Simulation summary

Ta2SiSeTe (P3m1, No. 156) / r2SCAN+D3(BJ) / mass density 9.193 g/cm³ / mean NN distance 2.593 Å / unit cell dimension a 3.635 Å / c-axis length 9.416 Å / average nearest-neighbor distance at the 6-coordinate Si site 2.498 Å
Ru3WGe4 (R3) / HSE / computed electronic band gap 0.00 eV
GeSi6C6Sn (R3m, No. 160) / SevenNet-0 (machine-learned potential) / mean atomic volume 12.5 Å3/atom
ZrS2 (P6_3mc, No. 186), (0001) plane strained biaxially by +1% / r2SCAN+rVV10 / mean atomic volume 23.4 Å3/atom
WInO4 (Cmmm), +2% uniaxial strain along [010] / vdW-DF3-opt2 / density of states within about 0.2 eV of the Fermi energy 0.224 states/eV per atom
LiSiNO (Pmmn, No. 59) / MACE-MPA-0 (machine-learned potential) / G_H 120.3 GPa / E_VRH 286.1 GPa / Voigt-Reuss-Hill Poisson ratio ν_VRH 0.189 / polycrystalline P-wave velocity 9.621 km s⁻¹ / polycrystalline shear wave velocity 5.958 km s⁻¹ / θ_D from the mean sound velocity 979.5 K
NiAs-type NiS, (0001) plane strained biaxially by -1.5% / r²SCAN / mean atomic volume 12.9 Å3/atom; vs experimental value: unstrained NiS (P63/mmc): volume = 13.71 Å³/atom (300 K, diffraction)
Na4CdZnSn2 (C2/m) / MACE-MPA-0 (machine-learned potential) / mean atomic volume 28.0 Å3/atom
PtSe2O6F2 (P-3, No. 147) / r2SCAN+rVV10 / E_form -0.65 eV/atom
MnCo2Al (Fm-3m, No. 225), (110) plane strained biaxially by -0.8% / GGA-PBEsol / mean atomic volume 11.0 Å3/atom
Ba2TlSbO6 (R-3) / LDA / E_form -2.33 eV/atom
Ba3Ga2Ge2 (Immm, No. 71), +2.4% (001) biaxial strain, out-of-plane dimension fixed / GGA-PBEsol / density of states within about 0.2 eV of the Fermi energy 0.402 states/eV per atom / energy relative to the unstrained structure 9.145 meV/atom / average of the two in-plane principal stresses (tension taken as positive) 1.953 GPa
Pt3Ni3Zn2 (Pmmm, No. 47) / SevenNet-0 (machine-learned potential) / bulk modulus 198 GPa
Sr2Ni4Mg3Zn3 (Cmmm, No. 65) / r²SCAN / unit cell dimension a 5.672 Å / cell parameter along the b axis 9.672 Å / c-axis length 7.940 Å / mass density 5.178 g/cm³ / mean NN distance 2.659 Å
CsRbMgPb (Ama2, No. 40) / HSE / computed E_g (direct) 0.371 eV
CoB (Pnma) / GGA-PBEsol / computed electronic band gap 0.00 eV; vs experimental value: band gap = 0 eV (a metal, no gap)